{"compound": "tetragonal CdAg2SiS4", "space_group": "I-42m, no. 121", "method": "WC", "computed minimum vertical band gap [eV]": 0.997, "lab value": "CdAg2SiS4 (Pmn21): band gap = 2.56 eV (powder, diffuse reflectance)"}
{"compound": "W2Mo2Al3Pt", "space_group": "Cmm2", "system": "on the lattice of W2Mo2Ir3Pt", "method": "LDA", "N(E) within ~0.2 eV of EF [states/eV per atom]": 0.593}
{"compound": "SrBeSbH", "space_group": "P3m1", "method": "r²SCAN0", "computed band gap Eg [eV]": 2.8}
{"compound": "VSSe", "space_group": "P63mc", "method": "r²SCAN+D3(BJ)", "atomic volume [Å³/atom]": 19}
{"compound": "AgLaCoAl2", "space_group": "P4/mmm", "method": "PBEsol", "N(E) within ~0.2 eV of EF [states/eV per atom]": 0.588, "shear modulus (VRH average) [GPa]": 36.64, "Hill Young's modulus EH [GPa]": 96.80, "second-order elastic constant C11 [GPa]": 225.6, "second-order elastic constant C12 [GPa]": 26.86, "second-order elastic constant C13 [GPa]": 24.09}
{"compound": "tetragonal VTlCs2Se4", "space_group": "I-42m, no. 121", "method": "PBEsol+U", "electron effective mass m* [m₀]": 1.35}
{"compound": "cubic GaCoMn2", "space_group": "F-43m, no. 216", "system": "+2.4% (111) biaxial strain", "method": "SevenNet-l3i5 (machine-learned potential)", "atomic volume [Å³/atom]": 13}
{"compound": "tetragonal Pt3Co", "space_group": "I4/mmm, no. 139", "method": "PBEsol", "polycrystalline longitudinal sound velocity [km/s]": 4.607, "polycrystalline transverse sound velocity [km/s]": 2.331, "Debye temperature from elastic wave velocities [K]": 322.2}
{"compound": "Ti2W", "space_group": "Cmcm", "method": "r²SCAN", "formation energy per atom [eV atom⁻¹]": 0.1}
{"compound": "hexagonal Al3Mo", "space_group": "P63/mmc, no. 194", "system": "constrained to the TiAl3 lattice", "method": "LDA", "computed band gap Eg [eV]": 0.0, "lab value": "unstrained Al3Mo (phase not stated): band gap = 0 eV (metallic, no gap)"}
{"compound": "trigonal BSF", "space_group": "P3m1, no. 156", "method": "r²SCAN+D3(BJ)", "computed band gap Eg [eV]": 4.3}
{"compound": "trigonal HfKCsF6", "space_group": "P312, no. 149", "method": "PET-MAD-S 1.6 (machine-learned potential)", "bulk modulus [GPa]": 18}